Calculated properties

Crystal & Symmetry & Case & measured & Method & Remark & Static dielectric constant ε$_0$ \\
\hline
MgS & No. 156 & under biaxial strain of +2% in the (0001) plane & unstrained MgS (rock salt, Fm-3m): static permittivity 11 & DFT-r2SCAN & - & 6.5 \\
α-quartz GeO$_2$ & - & ε_[1$\bar{1}$00] = -1.5%, uniaxial & unstrained GeO2 (P42/mnm): static permittivity 14.5 (single crystal, in the basal plane, infrared reflectance) & DFT-PBEsol & - & 6.4 \\
ScCuS2 & P3m1 & -2.4% uniaxial strain along [0001] & - & DFT-PBEsol & - & 19.6 \\
zinc blende CSn & - & - & - & DFT-PBEsol & doubtful & 14.0 \\
Al$_3$GaIn$_2$N$_6$ & No. 156 & under 10 GPa & - & DFT-PBE & doubtful & 10.1 \\
c-BN & - & under 4.5 GPa & BN (cubic, F-43m) at ambient pressure: static permittivity 7.1 (300 K, IR reflectivity) & r2SCAN+D3(BJ) & - & 6.8 \\
wurtzite AlP & P63mc & at 0.5 GPa & AlP (zincblende, F-43m) at ambient pressure: static permittivity 9.8 (298 K) & PBE+D3 & - & 10.3 \\
MgZn2O3 & R3 & at 10 GPa & - & DFT-PBEsol & - & 7.4 \\
ClCu$_3$S$_3$Te & No. 160 & under biaxial strain of -1.6% in the (10$\bar{1}$0) plane & - & DFT-PBE & doubtful & 13.5 \\
ordered NaBr$_{0.75}$Cl$_{0.25}$ & No. 221 & - & - & DFT-PBEsol & - & 7.1 \\
γ-AgI & - & - & static permittivity 7 (zinc blende) & DFT-PBEsol & doubtful & 7.2 \\
γ-GaSe & No. 160 & under biaxial strain of -3% in the (0001) plane & unstrained GaSe (phase not stated): static permittivity 10.6 (in the basal plane) & PBE+D3(BJ) & - & 9.9 \\